- ordered MgS0.25Te0.75 (space group P-4m2): PET-MAD-S 1.6 (machine-learned potential) (remark: without LO-TO splitting) highest-frequency Γ mode without LO–TO splitting 329 1/cm
- RhAl3 (space group Pm-3m), +1% uniaxial strain along [111]: PET-OMat-S (machine-learned potential) (remark: without LO-TO splitting) highest-frequency Γ mode without LO–TO splitting 358 1/cm
- common salt (NaCl): RPBE (remark: without LO-TO splitting) highest-frequency Γ mode without LO–TO splitting 132 1/cm; vs measured: NaCl (Fm-3m): highest zone-centre phonon 164 cm⁻¹ (film, far-infrared transmission)
- rubidium hydride (RbH) (space group Fm-3m), on the lattice of CsH: DFT-PBEsol (remark: without LO-TO splitting) highest-frequency Γ mode without LO–TO splitting 298 1/cm
- ε-InSe (space group P-6m2): DFT (LDA) (remark: without LO-TO splitting) highest-frequency Γ mode without LO–TO splitting 234 1/cm; vs measured: highest zone-centre phonon 226 cm⁻¹ (Raman scattering)
- CdRuP2 (space group R3m): PET-OMat-S (machine-learned potential) (remark: without LO-TO splitting) highest-frequency Γ mode without LO–TO splitting 395 1/cm
- ordered Hf0.75Zr0.25N (space group Cmmm): PET-OMat-S (machine-learned potential) (remark: without LO-TO splitting) highest-frequency Γ mode without LO–TO splitting 516 1/cm
- Nb2WMo (space group P2/m): PET-OMat-S (machine-learned potential) (remark: without LO-TO splitting) highest-frequency Γ mode without LO–TO splitting 260 1/cm
- α-elemental tin, -1.5% biaxial strain in the (001) plane: PET-OMat-S (machine-learned potential) (remark: without LO-TO splitting) highest-frequency Γ mode without LO–TO splitting 183 1/cm; vs measured: Sn (alpha (diamond cubic), Fd-3m): highest zone-centre phonon 196.7 cm⁻¹ (film, 300 K, Raman mapping)
- thallium monochloride (TlCl) (space group Fm-3m), +2.25% shear strain between [110] and [001]: DFT-PBE (remark: without LO-TO splitting) highest-frequency Γ mode without LO–TO splitting 61 1/cm; vs measured: unstrained TlCl (Pm-3m): zone-centre TO phonon 63 cm⁻¹ (infrared reflectivity oscillator fit)
- Mg3SbBi (space group P3m1), +1.6% biaxial strain in the (0001) plane: PBE+D3(BJ) (remark: without LO-TO splitting) highest-frequency Γ mode without LO–TO splitting 242 1/cm
- NiCu2 (space group Fm-3m): LAK (remark: doubtful: differences from other cells or methods may come from unequal k-meshes, smearings or other settings; without LO-TO splitting) highest-frequency Γ mode without LO–TO splitting 270 1/cm
- GeInSb3S7 (space group P3m1): rVV10 (remark: without LO-TO splitting) highest-frequency Γ mode without LO–TO splitting 273 1/cm
- Cr2MoO9 (space group P4/mmm): MACE-MPA-0 (machine-learned potential) (remark: without LO-TO splitting) highest-frequency Γ mode without LO–TO splitting 756 1/cm
- WNi2Al (space group Fm-3m): DFT-PBE (remark: without LO-TO splitting) highest-frequency Γ mode without LO–TO splitting 296 1/cm
- trigonal Se (space group P3221), +0.8% biaxial strain in the (10-10) plane: PET-OMat-S+D3(BJ) (machine-learned potential) (remark: without LO-TO splitting) highest-frequency Γ mode without LO–TO splitting 206 1/cm; vs measured: unstrained Se (trigonal, P3121): highest zone-centre phonon 237 cm⁻¹ (A1 mode, Raman scattering)
- Ba2SbI (space group P4/mmm), +1.6% biaxial strain in the (001) plane: revPBE+D3(BJ) (remark: without LO-TO splitting) highest-frequency Γ mode without LO–TO splitting 119 1/cm
- PdBi (space group P6_3/mmc): PET-OMat-S (machine-learned potential) (remark: without LO-TO splitting) highest-frequency Γ mode without LO–TO splitting 155 1/cm
- TiWO5 (space group Pmn21): PET-OMat-S (machine-learned potential) (remark: without LO-TO splitting) highest-frequency Γ mode without LO–TO splitting 942 1/cm
- ordered Hg0.5Zn0.5Se (space group R3m): PET-OMAD-S (machine-learned potential) (remark: without LO-TO splitting) highest-frequency Γ mode without LO–TO splitting 208 1/cm
- SrPtSb (space group P-6m2), +1.5% biaxial strain in the (0001) plane: DFT-PBE (remark: without LO-TO splitting) highest-frequency Γ mode without LO–TO splitting 166 1/cm
- GaAl2PAs2 (space group I-4m2), +3% biaxial strain in the (001) plane: PBE+D3(BJ) (remark: without LO-TO splitting) highest-frequency Γ mode without LO–TO splitting 398 1/cm
- HgZn2SSe2 (space group Imm2): MACE-MPA-0 (machine-learned potential) (remark: without LO-TO splitting) highest-frequency Γ mode without LO–TO splitting 256 1/cm
- Al2PAs (space group P3m1), +3% biaxial strain in the (0001) plane: DFT-PBE (remark: without LO-TO splitting) highest-frequency Γ mode without LO–TO splitting 394 1/cm
- NaAuCl2 (space group P3m1): DFT-PBE (remark: without LO-TO splitting) highest-frequency Γ mode without LO–TO splitting 223 1/cm
- In3I2Br (space group P-6m2): DFT-PBE (remark: without LO-TO splitting) highest-frequency Γ mode without LO–TO splitting 99 1/cm
- tetragonal WSi2 (space group I4/mmm): DFT-PBEsol (remark: without LO-TO splitting) highest-frequency Γ mode without LO–TO splitting 447 1/cm; vs measured: WSi2 (I4/mmm): highest zone-centre phonon 450 cm⁻¹ (film, Raman scattering)
- PbZnSe2 (space group I4/mcm): PET-MAD-S 1.6 (machine-learned potential) (remark: without LO-TO splitting) highest-frequency Γ mode without LO–TO splitting 225 1/cm
- alpha-mercury(II) sulfide, -2.25% biaxial strain in the (10-10) plane, other dimensions held: PBEsol+D3(BJ) (remark: without LO-TO splitting) highest-frequency Γ mode without LO–TO splitting 311 1/cm; vs measured: unstrained HgS (P3121): highest zone-centre phonon 342 cm⁻¹ (Raman and infrared spectroscopy)
- 4H-germanium, +0.75% biaxial strain in the (10-10) plane: Tersoff (force field) (remark: without LO-TO splitting) highest-frequency Γ mode without LO–TO splitting 328 1/cm; vs measured: unstrained Ge (diamond cubic, Fd-3m): highest zone-centre phonon 300.5 cm⁻¹ (300 K, micro-Raman spectroscopy)
- NbZr3O8 (space group I4/mmm): DFT-PBE (remark: without LO-TO splitting) highest-frequency Γ mode without LO–TO splitting 645 1/cm
- thallium monoiodide (TlI), nanosheet, +1% biaxial strain in its plane: DFT-PBE (remark: without LO-TO splitting) highest-frequency Γ mode without LO–TO splitting 85 1/cm